TiIn3C3 [P63/mmc], on the lattice of ScIn3C3
functional: GGA-PBEsol
net spin moment: 0.13 μB/atom

Ta2FeSi2 [P4/mbm], at 8 GPa
functional: PET-OMat-S (machine-learned potential)
mean atomic volume: 13.8 Å^3/atom

body-centered cubic yttrium, at 2 GPa
functional: r²SCAN
N(E) within ~0.2 eV of EF: 2.239 states/eV per atom
average Fermi velocity: 2.968 10⁵ m/s
shear modulus (VRH average): 7.22 GPa
isotropic Young's modulus in the Voigt–Reuss–Hill (VRH) scheme: 20.55 GPa
single-crystal elastic constant C11: 46.00 GPa
single-crystal elastic constant C12: 43.99 GPa
experiment: Y (P63/mmc) at ambient pressure: shear modulus 25.6 GPa (CRC handbook value); Y (hexagonal, P63/mmc) at ambient pressure: Young's modulus 65.1 GPa (298 K)

SSn3 [Pmm2], biaxially strained by +1% in the (001) plane
functional: GGA-PBEsol
remark: doubtful: the k-mesh, or the interpolation on it, may be too coarse
N(E) within ~0.2 eV of EF: 0.405 states/eV per atom
average Fermi velocity: 7.028 10⁵ m/s

CrP4V3 [Pm]
functional: HSE06
computed VBM–CBM gap: 0.00 eV

MoCu3RuNi3 [Amm2]
functional: HSE06
computed VBM–CBM gap: 0.00 eV

NTi2Zn MAX phase, biaxially strained by +2% in the (0001) plane
functional: vdW-DF-cx
N(E) within ~0.2 eV of EF: 0.483 states/eV per atom

Al2LaO6Sc [P-3m1]
functional: GW (G₀W₀@r2SCAN)
computed smallest valence-to-conduction band gap at the same k-point: 5.612 eV
median optical excitation energy: 11.34 eV

GeHfO3 [P4mm]
functional: GGA-PBEsol
remark: doubtful: two programs disagree under PBEsol
median optical excitation energy: 6.128 eV

MnO8Pt3 [R-3m]
functional: ωB97X
computed VBM–CBM gap: 7.50 eV

NiCuZn2Se4 [I-42m]
functional: GGA-PBEsol
N(E) within ~0.2 eV of EF: 0.641 states/eV per atom

CaCrMg2Se4 [Fmmm]
functional: GGA-PBEsol
remark: not the ground state; doubtful: it relaxed to a cell whose proportions differ from the given one's by over 8%
formation energy from the elements: -1.12 eV per atom

In3Pt2 [P-3m1]
functional: GGA-PBEsol
single-crystal elastic constant C33: 226.2 GPa
single-crystal elastic constant C44: 47.52 GPa
Poisson's ratio (Voigt–Reuss–Hill average): 0.345
polycrystalline longitudinal elastic wave velocity vl: 3.916 km/s
shear sound speed (polycrystalline): 1.904 km/s
Debye temperature from elastic constants: 235.3 K

Lu2Te3 [R-3m]
functional: rev-vdW-DF2
computed smallest valence-to-conduction band gap at the same k-point: 1.502 eV

Fr4Mg2Se3Te [Cm]
functional: r²SCAN
formation energy from the elements: -1.38 eV per atom

As2CdNa4 [R-3m], biaxially strained by +1.2% in the (0001) plane
functional: HSE06
strain perpendicular to the (0001) plane: -0.399 %

AgCsO2 [Pmmm]
functional: MACE-MPA-0 (machine-learned potential)
remark: without LO-TO splitting
highest optical phonon frequency at Γ: 430 1/cm

ordered Cs0.75Na0.25Te [Immm], +0.8% axial strain in the [001] direction
functional: HSE06
unit-cell edge length a: 5.847 Å
lattice parameter b: 6.584 Å
cell length c: 20.76 Å
density: 3.873 g/cm3
average nearest-neighbor distance ⟨dNN⟩: 3.261 Å
minimum first-shell coordination distance d_min of Cs: 3.895 Å

InVW [P3m1]
functional: r²SCAN
mean atomic volume: 16.5 Å^3/atom

Au3V2 [I4/mmm], using the Nb2Au3 cell parameters
functional: r²SCAN
average nearest-neighbor distance ⟨dNN⟩: 2.813 Å
avg. NN distance at the V site (12 neighbors): 2.856 Å

Co3CuPt [R3m], at 2.5 GPa
functional: GGA-PBEsol
mean atomic volume: 11.7 Å^3/atom

Mo3V4 [I4/mmm]
functional: GGA-PBEsol
mean atomic volume: 13.9 Å^3/atom

IrNi4W [F-43m], biaxially strained by -1.5% in the (001) plane
functional: LAK
N(E) within ~0.2 eV of EF: 1.002 states/eV per atom

C6H8O4 [P1], +2.4% biaxial strain in the (010) plane
functional: r2SCAN+D3(BJ)
remark: doubtful
conduction-band effective mass: 2.94 m_0

As2La2MnO2Zn [P-4m2]
functional: GGA-PBEsol
conduction-band effective mass: 0.67 m_0

Ga2Pt4ScTa [P-6m2], at 6 GPa
functional: HSE12s+SOC
computed VBM–CBM gap: 0.00 eV

B11 AgTi [P4/nmm]
functional: OFR2
mean atomic volume: 16.8 Å^3/atom
experiment: AgTi (P4/mmm): volume 17.17 Å³/atom (diffraction)

ordered Cd0.6Mg0.4Te [R3m], biaxially strained by +2.4% in the (0001) plane
functional: LDA
computed VBM–CBM gap: 0.79 eV
experiment: Cd0.6Mg0.4Te (alloy, F-43m): band gap 2.35 eV (film, 5 K)

Co3Ni2Ru [Amm2]
functional: LDA
net spin moment: 0.82 μB/atom

D019 Ir3Mo, +1.5% axial strain in the [1-100] direction
functional: HSE06
mean atomic volume: 14.3 Å^3/atom
experiment: unstrained Ir3Mo (P63/mmc): volume 14.29 Å³/atom (diffraction)

CoCuLa2Mg [P4/mmm], using the MgLa2CoAg cell parameters
functional: SCAN
N(E) within ~0.2 eV of EF: 0.616 states/eV per atom
largest atomic spin magnetic moment: 0.000 μB

GeLi2Se4Sr [I-42m], at 1.5 GPa
functional: LDA
conduction-band effective mass: 0.33 m_0